Simulation summary

* Sc3InN4 in C2/m, (010) surface, 8.1 Å film: DFT-PBE surface energy 2.3 J/m²
* CuPt-ordered In0.5Ga0.5As(11-20), 4.2 Å thick: DFT-PBE mean distance to the nearest neighbour 2.489 Å, distance between the film's outermost nuclei 2.830 Å, shortest distance between two atoms 2.432 Å
* CdLi2SiGe2 in R3m: DFT-PBE density of states within about 0.2 eV of the Fermi level 0.239 states/eV per atom
* SiGeO4 in P63mc: DFT-PBEsol (remark: doubtful: it includes the strain energy of another functional's geometry) energy of mixing from SiO2 and GeO2 in the P63/mmc structure 3.903 meV/atom
* Ti2NbCo8Al in Pmm2, Pt substituting for Co (site 2 of 4), 1 in 16: DFT (r2SCAN) (remark: doubtful) density of states within about 0.4 eV of the Fermi level 1.023 states/eV per atom, spin polarisation near the Fermi level -25.62 %, net spin moment of the cell 18.76 μB, largest spin moment on one atom 1.674 μB
* Pb2SSe in R-3m, (11-20) surface, 8.5 Å film: DFT-PBEsol calculated band gap 1.1 eV [measured: bulk PbS0.5Se0.5 (alloy, Fm-3m): band gap 0.33 eV (300 K)]
* PbSe in Cmcm, 2D sheet, 1L: DFT-PBE electron affinity 3.1 eV [measured: PbSe (Fm-3m): electron affinity 4.2 eV]
* rhombohedral Bi2Se3 in R-3m: PBE+D3(BJ) elastic constant C44 29.11 GPa, Poisson's ratio (Hill average) 0.247
* Ti2SiGe in Pmmm, neutral Si vacancy, 32-atom cell: DFT-PBE density of states within about 0.4 eV of the Fermi level 0.740 states/eV per atom
* CuNiCoRu(100) in I-4m2, 7.1 Å thick: DFT-PBE density of states within about 0.2 eV of the Fermi level 1.599 states/eV per atom
* ordered W0.5Mo0.5SSe in Cm, 2D sheet, 1L: HSE06@PBE (remark: doubtful) ionization potential 5.3 eV
* HfSnS2Se2 in Pm: DFT (r2SCAN) (remark: doubtful: it includes the strain energy of another functional's geometry) energy of formation -1.0 eV per atom
* ZnGeN2(11-20) in R3m, 4.8 Å thick: DFT-PBE calculated smallest direct gap 0.845 eV [measured: bulk ZnGeN2 (orthorhombic, Pna21): band gap 3.3 eV]
* LuScPt2Bi2 in R3m, (11-20) surface, 9.3 Å film: PET-OMAD-S (machine-learned potential) surface energy 1.1 J/m²
* BiK2SbO6 in R3: DFT-PBE density 4.912 g/cm³, mean distance to the nearest neighbour 2.172 Å, lattice constant a 5.646 Å, lattice constant c 18.55 Å, mean distance from Sb to its 6 nearest neighbours 2.043 Å, mean distance from Bi to its 6 nearest neighbours 2.162 Å
* Al3GaTe2SeS, sheet: HSE06+D3(BJ) calculated band gap 2.5 eV
* ordered Hf0.75Zr0.25N in Pm-3m, C dopant on a N site (CN) (next to 6 Hf), 1/16 substitution: MACE-MPA-0 (machine-learned potential) substitution energy 1.0 eV
* AlGa2P3(100) in I-4m2, 3.9 Å thick: HSE06@PBE ionization potential 6.2 eV
* ordered Hf0.75Zr0.25AlN2 in P-3m1: DFT-PBE volume 10 Å³ per atom
* C54 TiSi2(001), 8.6 Å thick: DFT-PBE mean distance to the nearest neighbour 2.513 Å, distance between the film's outermost nuclei 6.442 Å, shortest distance between two atoms 2.484 Å
* ordered Sn0.5Ge0.5S in Cm: revPBE (remark: doubtful: it includes the strain energy of another functional's geometry) energy of formation -0.2 eV per atom
* ordered MgS0.5Se0.25Te0.25 in P3m1: HSE06@PBE calculated band gap 2.2 eV
* BiSi15 in P-1, near configuration: PET-OMAD-S (machine-learned potential) interaction energy of the pair (negative for attraction) 0.193 eV
* GaAlO3(11-20) in R3c, 7.3 Å thick: DFT-PBEsol mean distance to the nearest neighbour 1.848 Å, distance between the film's outermost nuclei 6.858 Å, shortest distance between two atoms 1.758 Å